First-principles data

crystal; symmetry; system; method; remark; result; expt.
platinum tin sulfide (PtSnS); P2₁3; -; DFT-r2SCAN; -; total magnetic moment per atom 0.00 μB per atom; -
cubic Sc2O3; Ia-3; Sc vacancy; r²SCAN, against HSE06's band edges; -; donor CTL below the CB minimum 4.55 eV; -
Lu3Fe7Co2; R-3m; (01-12) surface; DFT-r2SCAN; -; work function 3.80 eV; -
lanthanum tin oxide (La₆Sn₃O₂); I4/mmm; (001) surface plane; DFT-r2SCAN; -; work function 2.79 eV; -
ScMgAl₂ intermetallic; P4/mmm; (211) surface plane; r²SCAN+rVV10; -; work function 3.83 eV; -
NiPdSi2; P21/m; -; DFT-PBEsol; -; "D_calc 6.95 g cm⁻³; energy above the lowest-energy combination of other phases 15 meV per atom; electronic DOS g(EF) 0.33 per eV per atom"; -
Ca3Ag3SiP2; P-62m; -; DFT-r2SCAN; -; total magnetic moment per atom 0.00 μB per atom; -
gold hafnium zirconium oxide (AuHf₈Zr₇O₃₂); P1; -; DFT-r2SCAN; -; "D_calc 8.51 g cm⁻³; energy above the lowest-energy combination of other phases 52 meV per atom; atomisation energy per atom 7.35 eV/atom"; -
lanthanum iron boride (LaFeB); P4/nmm; -; r²SCAN+rVV10; -; "D_calc 6.23 g cm⁻³; energy above the lowest-energy combination of other phases 42 meV per atom; atomisation energy per atom 5.38 eV/atom; electronic DOS g(EF) 0.33 per eV per atom"; -
(110)-oriented CdRb₂SiSe₄ surface; I-42m; -; band alignment in G0W0 (on r²SCAN's bands); about 2.4 eV more on a face of like energy; "G0W0 ionization potential 4.64 eV; depth of the G0W0 quasiparticle conduction band edge below the vacuum level 0.53 eV; depth of the G₀W₀ valence band maximum below the water oxidation level at pH 7 -0.62 eV"; -
Cr₂CdSeS₃; Imm2; -; r²SCAN+rVV10; -; total magnetic moment per atom 0.86 μB per atom; -
HfFe6Ge6; P6/mmm; (0001) surface, sites: 1; RPA, on RPBE's structures; -; RPA adsorption energy of CH₃ 0.58 eV; -
calcium cerium germanide (CaCeGe₂); Cmcm; -; r²SCAN+rVV10; the magnetic order is undecided; "maximum local magnetic moment 1.08 μB; magnetization 0.18 T; absolute value of the spin polarization at EF 19 %; ferromagnetic stabilization energy relative to the lowest competing magnetic order 1 meV per magnetic atom"; -
potassium lead oxide (K₂Pb₂O₃); I2₁3; -; DFT-HSE06; -; calculated band-gap energy 2.34 eV; -
TeS₄O₁₄; P2₁/c; Va_O×, O-rich; r²SCAN+rVV10; -; defect formation energy 1.82 eV; -
NbNi₁₂Sn₃ intermetallic; P4/mmm; -; DFT-r2SCAN; -; "D_calc 9.64 g cm⁻³; energy above the lowest-energy combination of other phases -1 meV per atom; atomisation energy per atom 4.68 eV/atom; electronic DOS g(EF) 0.23 per eV per atom"; -
Ti₃Ni₇ intermetallic; C2/m; Sᵢ; DFT-r2SCAN; with the framework broken; S–host binding energy for a single guest atom -0.64 eV; -
AgReO4; I41/a; -; an optimally tuned hybrid (PBE-based); -; "short-range HFX fraction αSR (tuned) 41.7 %; spread Ω of the Wannier function used in the optimal tuning 0.78 Å²"; -
diamond cubic Si; Fd-3m; Cd on Si's site; the study of a defect (r²SCAN, against HSE06's band edges); -; formation energy of the defect with the Fermi level at mid-gap, under growth conditions that favour it 2.52 eV; -
K₄P₂O₇ (potassium pyrophosphate); P6₃/mmc; (10-10) surface plane; DD-RSH-CAM, as a correction to r²SCAN; the crystal distorts in a learned potential; "electron affinity χ calculated with DD-RSH-CAM -1.27 eV; DD-RSH-CAM ionization potential of the most stable surface 7.28 eV"; -
Hf₂PSe₂; R-3m; -; optB86b-vdW; -; total magnetic moment per atom 0.00 μB per atom; -
SrAcIn4Bi4; P-3m1; -; r²SCAN+rVV10; -; atomic volume 36.5 A^3/atom; -
(2-1-12)-oriented Zr₆CN₂ surface; P-31m; -; DFT-r2SCAN; -; specific surface energy 1.81 J/m²; -
SrNiSi3; I4mm; -; r²SCAN, for its lowest face; -; "surface energy 0.94 J/m²; work function 3.68 eV"; -
WO₃ (tungsten trioxide); P4/nmm; -; r²SCAN+rVV10; -; total magnetic moment per atom 0.00 μB per atom; -
ScBr; R-3m; -; r²SCAN+D4; -; atomic volume 26.1 A^3/atom; -
ScTi₂Sn intermetallic; Cmcm; -; DFT-r2SCAN; -; atomic volume 20.5 A^3/atom; -
HfAu2Zn; Fm-3m; -; DFT-r2SCAN; -; formation energy -0.46 eV/atom; -
Hf₅Sn₃ intermetallic; P6₃/mcm; (10-10) surface plane; DFT-r2SCAN; -; specific surface energy 1.58 J/m²; -
KCdO₃C₃N₃; Pnma; -; r²SCAN+rVV10; -; formation energy -0.83 eV/atom; -
BaTi₆O₁₃ (barium hexatitanate); P-1; -; evGW0 from r²SCAN; -; lowest direct quasiparticle bandgap at the evGW₀ level 4.92 eV; -
spinel cadmium gallate; Fd-3m; start: r²SCAN; GW (G0W0@r²SCAN); -; calculated band-gap energy 3.82 eV; band gap 3.5 eV (powder, diffuse reflectance)